According to PBE, Ti2CN (R-3m) has a V/N of 9.9 Å3/atom.
At the PET-OMat-S (machine-learned potential) level, B3BiAsSb (P3m1) shows a V/N of 17.8 Å3/atom.
At the PBE level, SnTiZn2O6 (R3) shows a V/N of 11.2 Å3/atom.
At the SevenNet-0 (machine-learned potential) level, MoW2Si6 (C2/m) shows a V/N of 13.7 Å3/atom.
According to rev-vdW-DF2, InS (indium(II) sulfide) (P-6m2) has a V/N of 26.6 Å3/atom. Experimentally, InS (Pnnm) has a volume of 23.29 Å³/atom (diffraction).
According to AM05, Al3GaTe4 (I-42m) has a V/N of 26.7 Å3/atom.
At the revPBE+D3(BJ) level, SnPbCs2I6 (P4/mmm) shows a V/N of 47.9 Å3/atom.
At the SevenNet-0 (machine-learned potential) level, Pd4La2As3P (Amm2) shows a V/N of 19.5 Å3/atom.
At the PBEsol level, PbSn2SiGe4 (Pm) shows a V/N of 27.3 Å3/atom.
At the PBE level, WGeSi (I4mm) shows a V/N of 14.6 Å3/atom.
According to PET-MAD-S 1.6 (machine-learned potential), zinc-blende gallium mononitride has a V/N of 11.4 Å3/atom. Measurements on GaN (P63mc) find a volume of 11.52 Å³/atom (diffraction).
According to PET-OMAD-S (machine-learned potential), HfP (Fm-3m) has a V/N of 17.4 Å3/atom.